Computed values

SrHg₂InBi (C2/m), (010) plane strained biaxially by -1%; GGA-PBEsol; mean atomic volume: 28.0 Å^3/atom
Ti₂MnRh₂PdGa₂ (P-4m2); r2SCAN meta-GGA; mean atomic volume: 13.8 Å^3/atom
Y₃GaO₆ (R3); r²SCAN+D3(BJ)-ATM; mean atomic volume: 13.0 Å^3/atom
C₆H₄S₄ (P2₁/c), at 4.5 GPa; PET-MAD-S 1.6+D3(BJ) (machine-learned potential); mean atomic volume: 11.0 Å^3/atom [experiment: C6H4S4 (P21/c) at ambient pressure: volume 13.96 Å³/atom (150 K, diffraction)]
MoCo4Pt (F-43m), +1% biaxial strain in the (001) plane; GGA-PBEsol; mean atomic volume: 11.7 Å^3/atom
Ti₂V₂CN₃ (Cmmm); MACE-MPA-0 (machine-learned potential); mean atomic volume: 9.1 Å^3/atom
ZnWO₄ (C2/c); r²SCAN+rVV10; mean atomic volume: 11.8 Å^3/atom [experiment: ZnWO4 (P2/c): volume 11.03 Å³/atom (diffraction)]
GaAl6BN8 (P3m1); GGA-PBEsol; mean atomic volume: 10.0 Å^3/atom